With r²SCAN, we obtain for Ca4TbO10B3 (Cm) (remark: without LO-TO splitting) a highest-frequency Γ mode without LO–TO splitting of 1355 cm⁻¹. With r2SCAN+rVV10, we obtain for ZrTe5 (Cm) (remark: without LO-TO splitting) a highest-frequency Γ mode without LO–TO splitting of 220 cm⁻¹. Experimentally, ZrTe5 (Cmcm) has a highest zone-centre phonon of 235 cm⁻¹ (film, Raman). With r²SCAN, we obtain for L10 FePd (P4/mmm) (remark: without LO-TO splitting) a highest-frequency Γ mode without LO–TO splitting of 247 cm⁻¹. With r2SCAN+U, we obtain for Fe2CuSr3O8 (Pmm2) (remark: without LO-TO splitting) a highest-frequency Γ mode without LO–TO splitting of 611 cm⁻¹. With r2SCAN+rVV10, we obtain for Al2GaTe3 (C2/m) (remark: without LO-TO splitting) a highest-frequency Γ mode without LO–TO splitting of 422 cm⁻¹. Calculations on ZnO (F-43m) with r²SCAN (remark: without LO-TO splitting) yield a highest-frequency Γ mode without LO–TO splitting of 390 cm⁻¹. Experiment gives ZnO (P63mc) a highest zone-centre phonon of 551.7 cm⁻¹ (single crystal, 10 K, inelastic neutron scattering). With r²SCAN, we obtain for MgLa4Si3O13 (P63) (remark: without LO-TO splitting) a highest-frequency Γ mode without LO–TO splitting of 1025 cm⁻¹. With r²SCAN, we obtain for YSiO (R-3m) (remark: without LO-TO splitting) a highest-frequency Γ mode without LO–TO splitting of 452 cm⁻¹. With r²SCAN, we obtain for α-Nb2C (Pnma) (remark: without LO-TO splitting) a highest-frequency Γ mode without LO–TO splitting of 656 cm⁻¹. Calculations on Y2GeMoO8 (I-4) with r²SCAN (remark: without LO-TO splitting) yield a highest-frequency Γ mode without LO–TO splitting of 881 cm⁻¹. Calculations on IrSe2F (C2/m) with r²SCAN (remark: without LO-TO splitting) yield a highest-frequency Γ mode without LO–TO splitting of 386 cm⁻¹. With r²SCAN, we obtain for Na4UO2(CO3)3 (Cc) (remark: without LO-TO splitting) a highest-frequency Γ mode without LO–TO splitting of 1648 cm⁻¹.